Compound; Symmetry; Case; Method; Remark; Result; expt.
(112̄0)-oriented GaAlP₂ surface; R3m, rhombohedral; t_film = 3.9 Å; PBE+D3(BJ); doubtful: it includes the strain energy of another functional's geometry; specific surface energy 0.89 J/m2; -
(0 0 1)-oriented lithium scandate surface; P4₁2₁2, tetragonal; t_film = 9.9 Å; r²SCAN; -; valence band maximum below the vacuum level 5.23 eV; -
kotulskite (palladium monotelluride); -; (112̄0) face, t_film = 8.4 Å; GGA-PBE; -; "average nearest-neighbor distance 2.714 angstrom; slab thickness between the outermost nuclei 6.356 angstrom; shortest interatomic distance d_min 2.691 angstrom"; -
Ti₂VCN₂; P3̄m1, trigonal; Nb at the vanadium position, substitution level 1/4; PET-OMat-S (machine-learned potential); -; energy of substitution 0.20 eV; -
IGZO; R3m, rhombohedral; neutral Ga vacancy defect, 28-site supercell; GGA-PBE; -; "total spin magnetic moment of the cell 3 Bohr magnetons; maximum site-projected spin moment 0.263 Bohr magnetons"; -
Mo₄Se₄Te₃S; -; freestanding sheet; SevenNet-l3i5 (machine-learned potential); -; formation enthalpy -0.53 eV atom⁻¹; -
(1 1 0)-oriented 3C-silicon carbide surface; -; 4.6-Å-thick slab passivated with hydrogen; DFT-LDA; doubtful: it includes the strain energy of another functional's geometry; γ (relative to bulk and molecular H₂) -0.405 J/m2; -
2H-copper indium oxide; P6₃/mmc, hexagonal; neutral Cu vacancy defect, 32-atom cell, chemical potentials of the pure elements; GGA-PBEsol; -; ΔEf 1.19 eV; -
(0 0 1)-oriented nickel oxide surface; Fm3̄m, cubic; t_film = 4.1 Å; r²SCAN; not the ground state; maximum site-projected spin moment 1.669 Bohr magnetons; -
NbMoN₂; P6̄m2, hexagonal; -; AM05; doubtful: it includes the strain energy of another functional's geometry; formation enthalpy -0.91 eV atom⁻¹; -
(112̄0)-oriented V₂MnCoSb₂ surface; R3m, rhombohedral; t_film = 6.2 Å; DFT-LDA; doubtful: it includes the strain energy of another functional's geometry; specific surface energy 2.26 J/m2; -
(1 1 0)-oriented half-Heusler TaFeSb surface; -; t_film = 8.3 Å; r²SCAN; -; "average nearest-neighbor distance 2.458 angstrom; slab thickness between the outermost nuclei 6.676 angstrom; shortest interatomic distance d_min 2.381 angstrom"; -
(1 1 0)-oriented GeSiO₄ surface; I4₁md, tetragonal; t_film = 4.3 Å; DFT-LDA; -; valence band maximum below the vacuum level 8.99 eV; -
(1 0 0)-oriented platinum dibismuthide surface; I4/mmm, tetragonal; t_film = 8.5 Å; GGA-PBE; -; specific surface energy 0.57 J/m2; -
ferroelectric sodium nitrite; -; neutral N vacancy defect, 32-atom cell, chemical potentials of the pure elements; SevenNet-l3i5+D3(BJ) (machine-learned potential); -; ΔEf 1.77 eV; -
(112̄0)-oriented CsLuS₂ surface; R3̄m, rhombohedral; t_film = 8.1 Å; HSE06@PBE; -; E_vac − E_CBM 1.49 eV; -
TaWSSe3; Pm; -; PBE+D3(BJ); -; formation enthalpy -0.76 eV atom⁻¹; -
GeFe2O4; Fd-3m; -; GGA-PBEsol; -; length of lattice vector a 8.342 angstrom; a = 8.411 Å (spinel)
(0 0 1)-oriented Hf₂TiN₃ surface; Immm, orthorhombic; t_film = 14.0 Å; GGA-PBEsol; -; "average nearest-neighbor distance 2.148 angstrom; slab thickness between the outermost nuclei 12.31 angstrom; shortest interatomic distance d_min 2.052 angstrom"; -
InGaS₃; P1, triclinic; Sn at the In position (4-fold site), substitution level 1/6; r²SCAN; doubtful: it includes the strain energy of another functional's geometry; energy of substitution 1.48 eV; -
InGaPAs; Pmm2, orthorhombic; neutral P antisite on the As site, 32-site supercell; HSE06@PBE; -; "theoretical largest energy gap near the Fermi level 0.990 eV; theoretical HOMO-LUMO energy gap ΔEHL 0.990 eV"; -
CdZnCl₄; C2/m, monoclinic; freestanding sheet, 3 monolayers; HSE06@PBE; -; E_vac − E_CBM 3.60 eV; -
HfNbC₂; P4/mmm, tetragonal; neutral interstitial B atom, 32-site supercell; GGA-PBEsol; -; electronic DOS in a window of about ±0.4 eV centered on the Fermi energy 0.282 states/eV per atom; -
(112̄0)-oriented NiAs-type chromium monotelluride surface; -; t_film = 4.1 Å; PET-OMat-S (machine-learned potential); -; specific surface energy 0.21 J/m2; -
cadmoselite (cadmium selenide); -; (112̄0) face, t_film = 8.6 Å; DFT-LDA; -; E_vac − E_CBM 4.59 eV; CdSe (hexagonal, P63mc): electron affinity = 4.95 eV
In2SeS; Pmn21; (100) surface, 4.0 Å film; RPBE; -; valence band maximum below the vacuum level 5.36 eV; -
cadmium chloride; R3̄m, rhombohedral; freestanding sheet, thickness 1 layer; rVV10; -; energy of cleavage 0.25 J/m2; -
shandite-type Co₃Sn₂S₂; -; neutral Co antisite on the Sn site (6-fold site), 28-site supercell; GGA-PBEsol; -; "mean outward relaxation of the nearest neighbours around the defect 0.058 angstrom; largest displacement of a host atom 0.100 angstrom"; -
HfTiO4; P21; (100) surface, 14.8 Å film; PBE+U; -; valence band maximum below the vacuum level 7.16 eV; -
Mo₂S₂SeTe; P3m1, trigonal; Cl at the Te position, substitution level 1/4; r²SCAN; -; theoretical HOMO-LUMO energy gap ΔEHL 0.000 eV; -
(101̄1)-oriented hexagonal GST124 surface; R3̄m, rhombohedral; t_film = 11.2 Å; GGA-PBEsol; -; electronic DOS in a window of about ±0.2 eV centered on the Fermi energy 0.436 states/eV per atom; -
(1 1 0)-oriented zinc blende gallium arsenide surface; -; t_film = 16.3 Å; HSE06@PBE; -; valence band maximum below the vacuum level 5.25 eV; ionisation energy = 5.47 eV ((110) face)